BiU2N2 (I4/mmm): theory against experiment

### Volume
| source | value | notes |
|---|---|---|
| r2SCAN+rVV10 | 19.17 Å³/atom | calculated |
| PET-OMat-S (machine-learned potential) | 19.2 Å³/atom | calculated |
| DFT-PBEsol | 18.29 Å³/atom | calculated |
| DFT-r2SCAN | 19.53 Å³/atom | calculated |
| DFT-PBE | 19.2 Å³/atom | calculated |
| MACE-MPA-0 (machine-learned potential) | 19.01 Å³/atom | calculated |
| expt. | 19.37 Å³/atom | diffraction |

### Lattice constant c
| source | value | notes |
|---|---|---|
| DFT-PBEsol | 12.32 Å | calculated |
| expt. | 12.548 Å | (Na,Bi)2O2Cl type |

### Lattice constant a
| source | value | notes |
|---|---|---|
| DFT-PBEsol | 3.853 Å | calculated |
| expt. | 3.929 Å | diffraction |